Within r2SCAN meta-GGA, ScPtCuSn [F4̄3m] is found to have an extinction coefficient at 589 nm of 3.511, a refractive index at 193 nm of 1.539 and an extinction coefficient at 193 nm of 2.414.

The neutral Pd_Bi defect in Pd₅Ag₂Bi [C2/m] (32-atom cell, μ_i = μ_i(pure element)) was studied in r2SCAN meta-GGA, where its formation energy equals 0.96 eV.

Within DFT (PBEsol), a film, in (110) orientation, of Ta₄Rh (roughly 10 Å in thickness, a {310} face of the cubic parent, outermost tantalum substituted with vanadium) is found to have a work function of 4.07 eV.

Within PET-MAD-S 1.6 (machine-learned potential), La₃AuGa₃Ge₂ [P6̄2m] is found to have a formation energy of -0.75 eV/atom.

The (11-20) surface of YCuSi [P63/mmc] (6.1 Å film) was studied in r2SCAN meta-GGA, where its work function equals 4.14 eV.

The (101̄0) face of FeCo₄Pt [P6/mmm] (film thickness 13.8 Å) was studied in r2SCAN meta-GGA, where its work function equals 4.35 eV.

Within HSE06 hybrid DFT, the neutral V_N defect (next to 5 Mo and 1 Ti) in Ti₅Mo₃N₄ [Pmm2] (24 atoms per supercell) is found to have a density of states within about 0.4 eV of the Fermi level of 0.414 states/eV per atom.

A neutral Pt vacancy in SnPtSSe3 [P3m1] (24-atom cell) was studied in rev-vdW-DF2, where its density of states within about 0.4 eV of the Fermi level equals 0.274 states/eV per atom.

Cd substituting for In in ZrRhNiIn [F-43m] (1 in 8) was studied in DFT (PBEsol), where its density of states within about 0.4 eV of the Fermi level equals 0.775 states/eV per atom.

The In_Ni defect in Rb₂CdNiF₆ [Fm3̄m] (substituted fraction x = 1/4) was studied in r2SCAN meta-GGA (remark: not the ground state; doubtful: the moment doesn't fit the electron count, so bands are partly filled on this k-mesh), where its net spin moment of the cell equals 5.519 μB and its largest spin moment on one atom equals 1.676 μB.

Within GAM, the neutral V_Sr defect in SrIrZnGa [R3m] (32-atom cell, μ_i = μ_i(pure element)) (remark: doubtful: it includes the strain energy of another functional's geometry) is found to have a formation energy of 1.48 eV.

tetragonal bismuth chloride oxide was studied in DFT-LDA, where its calculated widest gap near the Fermi level equals 2.478 eV and its calculated gap between filled and empty levels equals 2.478 eV. Experimentally, it has a band gap of 3.4 eV (optical gap).

The (010) surface of MnCoAlB2 [Amm2] (10.1 Å film) was studied in HSEsol, where its work function equals 4.92 eV.

Within GAM, manganese(II) hexafluorotitanate [R3̄] is found to have a largest spin moment on one atom of 4.605 μB.

Within DFT (PBEsol), the neutral Al_Ga defect in SrGa₂Al₆ [P4/mmm] (36 atoms per supercell) is found to have a density of states within about 0.4 eV of the Fermi level of 0.414 states/eV per atom.

Nb2CoIr5 [I4/mmm] was studied in PET-OMat-S (machine-learned potential), where its shear modulus (Hill average) equals 179.2 GPa, its Young's modulus (Hill average) equals 445.6 GPa, its highest zone-centre vibration of the computed cell equals 204.9 cm⁻¹, its energy of mixing from NbIr3 and NbCo3 in the Pm-3m structure equals 9.997 meV/atom, its Poisson's ratio (Hill average) equals 0.243 and its longitudinal speed of sound in a polycrystal equals 5.575 km/s.

The neutral Pbᵢ defect in Ba₂PbB₆O₁₂ [R3̄] (42-atom cell, μ_i = μ_i(pure element)) was studied in r2SCAN+rVV10, where its formation energy equals 2.84 eV.

Within optB88-vdW, ordered Hf₂TiSi₁.₅Ge₀.₅ [Amm2] is found to have a density of states within about 0.4 eV of the Fermi level of 0.799 states/eV per atom and an energy of mixing from Hf2TiSi2 and Hf2TiGe2 in the P4/mbm structure of 1.932 meV/atom.

Within TM, the neutral Cᵢ defect in Ga₃Se₄ [P4̄3m] (28-atom simulation cell, Se-rich chemical potentials) (remark: doubtful: it includes the strain energy of another functional's geometry) is found to have a formation energy of 2.10 eV.

Within r2SCAN meta-GGA, Pt substituting for Au (6-fold site) in Ni2AuIn2 [P3m1] (1 in 6) is found to have a substitution energy of -0.17 eV.

V₅Se₄ [I4/m] was studied in SevenNet-0 (machine-learned potential), where its volume equals 16.0 Å³/atom.

The F_C defect in rock-salt zirconium monocarbide [Fm3̄m] (substituted fraction x = 1/16) was studied in r2SCAN meta-GGA, where its substitution energy equals -3.72 eV.

The neutral Sb_Rh defect in VRhSb [F4̄3m] (24-atom cell, μ_i = μ_i(pure element)) was studied in r2SCAN meta-GGA, where its formation energy equals 4.25 eV.

Within r2SCAN meta-GGA, Ta₁₀Nb₂Ru₃ [Cm] is found to have a density of states within about 0.4 eV of the Fermi level of 0.612 states/eV per atom and an energy of mixing from Nb4Ru and Ta4Ru in the R-3m structure of -16.81 meV/atom.